| formula | symmetry | theory | E_f [eV atom⁻¹] | observed |
|---|---|---|---|---|
| monoclinic Al2CoGaO6 | P2/c, No. 13 | r2SCAN | -2.5 | - |
| hexagonal N8Si3Ta4 | P63/mmc, No. 194 | r2SCAN | -0.9 | - |
| monoclinic AuIn15O24 | C2, No. 5 | HSE06 | -1.5 | - |
| hexagonal Cu6GaNi5 | P63, No. 173 | r2SCAN | -0.1 | - |
| Sc2As | Ccce | r2SCAN | -1.0 | - |
| rhombohedral B2NiO6Ti | R-3, No. 148 | r2SCANh | -2.6 | - |
| cubic BaO4Rb2Si | P213, No. 198 | r2SCAN | -2.6 | - |
| monoclinic F32GeMg3Zn12 | C2, No. 5 | r2SCAN+rVV10 | -2.8 | - |
| T2-Al2C2Mg | P-3m1, No. 164 | r2SCAN | -0.2 | - |
| Ta4NbRe5 | R-3m | r2SCAN | -0.5 | - |
| orthorhombic AcF5K2 | Cmcm, No. 63 | r2SCAN | -3.7 | - |
| orthorhombic LaS2ScSe | Pnma, No. 62 | HSE06 | -2.2 | - |
| orthorhombic IrSbTe | Pmn21, No. 31 | r2SCAN+rVV10 | -0.5 | - |
| B1 lanthanum monosulphide | - | r2SCAN+rVV10 | -2.5 | formation enthalpy -2.36 eV/atom (298 K, thermochemical tables) |
| monoclinic ordered ZnTe0.5S0.5 | Cm, No. 8 | r2SCAN | -0.7 | - |
| rhombohedral CdHfO3 (cadmium hafnate) | R-3, No. 148 | HSE06+D3 | -2.6 | - |